Calculated properties

Within r²SCAN, Fe₂Zn (space group I4/mmm) is found to have a volume of 12 Å³/atom.

In experiments on SnSe (Fm-3m), the volume is 27.27 Å³/atom (diffraction). Within rev-vdW-DF2, tin(II) selenide (space group R-3m) is found to have a volume of 29 Å³/atom.